First-principles data

Task: estimate the r2SCAN+rVV10 result for Mg2Hg2Te3I2 (space group I-4m2).
Answer: mean atomic volume 36.4 Å^3/atom

Q: What does HSEsol give for LiNbO3-type ZnTiO3?
A: The mean atomic volume is 10.0 Å^3/atom.

Q: What does r2SCAN give for Ti3CdN (space group #221) (spin-restricted)?
A: The mean atomic volume is 14.5 Å^3/atom.

Task: estimate the r2SCAN+rVV10 result for SnBiSbTe (space group R3m).
Answer: mean atomic volume 32.6 Å^3/atom

Q: What does PBEsol give for LiMgCuGa (space group #216)?
A: The mean atomic volume is 14.2 Å^3/atom.

Task: estimate the HSE06+D3 result for Ga2TeSe2 (space group Imm2).
Answer: mean atomic volume 25.6 Å^3/atom
Experimentally, Ga2TeSe2 (I41md) has a volume of 28.26 Å³/atom (diffraction).

Task: estimate the r2SCAN+rVV10 result for Cs4SiTe4 (space group P-43n).
Answer: mean atomic volume 47.5 Å^3/atom
In experiments on it, the volume is 47.64 Å³/atom (293 K, diffraction).

Task: estimate the r2SCAN+rVV10 result for TlHoS2 (space group R-3m).
Answer: mean atomic volume 25.4 Å^3/atom